Calculated properties

At the PBEsol level, a neutral Al vacancy (14-fold site) in ScMn4Al8 [I4/mmm] (26-atom cell, from the pure elements) (remark: doubtful) shows a formation energy of 2.8 eV.

According to SevenNet-l3i5 (machine-learned potential), C substituting for Ge (site 6 of 8) in Ge4Si3 [Cm] (1 in 24) has a substitution energy of 1.8 eV.

At the r²SCAN level, tin substituting for tantalum (next to 5 Si, 2 Ta and 8 V) in orthorhombic Ta3NbV6Si6 [Amm2] (1 out of 6) shows a density of states within about 0.4 eV of the Fermi level of 0.692 states/eV per atom.

According to LDA, a slab cut parallel to the (110) plane of TiAg2Al (t ≈ 8 Å, outermost Ti atoms replaced with Ta) has a computed band gap of 0.0 eV.

At the r2SCAN+rVV10 level, ruthenium substituting for rhodium (next to 12 Rh) in cubic TaRh7 [Fm-3m] (1 out of 28) (remark: doubtful: it includes the strain energy of another functional's geometry) shows a substitution energy of -0.1 eV.

According to MS-B86bl, a neutral C vacancy in Ta2RhC [R-3m] (28-atom cell, from the pure elements) (remark: doubtful: it includes the strain energy of another functional's geometry) has a formation energy of 2.3 eV.

According to r2SCAN+SOC, the (110) face of tetragonal Sc3Pd2Zn [P4/mmm] (t_film = 7.0 Å) has a computed band gap of 0.0 eV.

At the r2SCAN+rVV10 level, the (010) surface of Cs2AgCuO4 [Amm2] (5.2 Å film) shows an ionization potential of 3.2 eV.

At the r²SCAN level, cobalt substituting for palladium (4-fold site) in trigonal Pd2Si [P31m] (1 out of 18) shows a lattice constant a of 6.401 Å, a lattice constant c of 3.527 Å, a mean distance from the doped site to its 4 nearest neighbours of 2.282 Å and a change in volume per atom of -1.246 %.

At the r²SCAN level, the (001) face of orthorhombic Ti3MoRh [Cmcm] (t_film = 6.6 Å) shows a surface energy of 2.3 J/m2.

According to LDA, a neutral P vacancy (site 2 of 2) in Al3PAsSb [P3m1] (48-atom cell, from the pure elements) has a formation energy of 3.8 eV.

At the r²SCAN level, the (100) face of orthorhombic NbWMo4 [Cmm2] (t_film = 4.7 Å) shows a work function of 3.9 eV.

At the r2SCAN+D3(BJ) level, a neutral platinum monovacancy (next to 3 Se and 3 Te) in trigonal TiPt2Se3Te3 [P3m1] (36-atom simulation cell) (remark: doubtful) shows a density of states within about 0.4 eV of the Fermi level of 0.436 states/eV per atom and a largest spin moment on one atom of 0.490 μB.

According to r²SCAN, triclinic LiC2HO2 [P-1] has a volume of 10 Å³/atom. In the lab, it shows a volume of 9.79 Å³/atom (120 K, diffraction).

At the rev-vdW-DF2 level, monoclinic ordered Hf0.25Zr0.75S2 [Cm] shows a hole mass (harmonic mean over directions) of 0.765 m_e and an energy of mixing from ZrS2 and HfS2 in the P63mc structure of 0.571 meV/atom.

At the HSE12s level, carbon substituting for nitrogen in triclinic W2NCl8 [P-1] (1 out of 4) shows a density of states within about 0.4 eV of the Fermi level of 0.237 states/eV per atom.

At the r²SCAN level, a neutral Se vacancy (next to 1 Cu and 3 Ti) in CuTi4InSe8 [I-4m2] (28-atom cell) shows a mean outward shift of the defect site's first shell of neighbours of -0.611 Å and a largest shift of a host atom of 1.827 Å.

At the r²SCAN level, a neutral silicon monovacancy in cubic Ti4Co7Si6 [Im-3m] (34-atom simulation cell) shows a density of states within about 0.4 eV of the Fermi level of 0.528 states/eV per atom.

According to PET-MAD-S 1.6 (machine-learned potential), cubic LaAg4Sn [F-43m] has a formation energy of -0.3 eV/atom.

At the r²SCAN level, neutral cobalt on the platinum site in trigonal Fe2Co2PtNi [P3m1] (36-atom simulation cell) shows a mean outward shift of the defect site's first shell of neighbours of -0.048 Å and a largest shift of a host atom of 0.164 Å.

At the SOGGA level, the (11-20) face of trigonal Ga4NP2Sb [P3m1] (t_film = 9.5 Å) shows an ionization potential of 4.6 eV.

According to r²SCAN, a neutral nitrogen monovacancy (site 1 of 3) in monoclinic Ti7CN6 [C2/m] (42-atom simulation cell) has a density of states within about 0.4 eV of the Fermi level of 0.391 states/eV per atom.

According to r²SCAN, RbAuS2 [P4/mbm] (remark: doubtful) has a hole mass (harmonic mean over directions) of 0.998 m_e.

According to r²SCAN, titanium substituting for chromium in rhombohedral MgCr3VS8 [R3m] (1 out of 6) has a substitution energy of -1.9 eV.

According to PBEsol, triclinic HgAl2Te2Se2 [P1] has a shear modulus (Hill average) of 18.06 GPa, a Young's modulus (Hill average) of 45.73 GPa, a highest zone-centre vibration of the computed cell of 358.2 cm⁻¹, a Poisson's ratio (Hill average) of 0.266, a longitudinal speed of sound in a polycrystal of 3.195 km/s and a transverse speed of sound in a polycrystal of 1.804 km/s.

According to r²SCAN, tetragonal Fe2Co2Pd [I4/mmm] has a lowest optical phonon at the zone centre (negative if imaginary) of 137.5 cm⁻¹.

At the PBEsol level, cubic Cr12Co3Ru [Fm-3] shows a volume of 11 Å³/atom.

At the PBEsol level, orthorhombic ZrTiSiGeTe2 [Pmm2] shows a density of states within about 0.4 eV of the Fermi level of 0.275 states/eV per atom, a shear modulus (Hill average) of 53.99 GPa, a Young's modulus (Hill average) of 131.3 GPa, an energy of mixing from ZrTiGe2Te2 and ZrTiSi2Te2 in the P4mm structure of 7.565 meV/atom, a Poisson's ratio (Hill average) of 0.216 and a longitudinal speed of sound in a polycrystal of 4.648 km/s.

According to HISS, the (10-10) surface of Ti2CoGa3 [P63/mmc] (13.0 Å film) (remark: doubtful: it includes the strain energy of another functional's geometry) has a surface energy of 1.6 J/m2.

At the r²SCAN level, the (100) surface of Ag2CuSnSe4 [I-42m] (8.5 Å film) shows a mean distance to the nearest neighbour of 2.493 Å, a distance between the film's outermost nuclei of 8.656 Å and a shortest distance between two atoms of 2.390 Å.

According to LDA, osmium substituting for ruthenium in tetragonal RuSn2 [I4/mcm] (Os doping level: 12.5%) has a density of states within about 0.4 eV of the Fermi level of 0.679 states/eV per atom.

At the HISS level, the (11-20) face of hexagonal Ag3Al [P-6m2] (t_film = 5.8 Å) shows a computed band gap of 0.0 eV.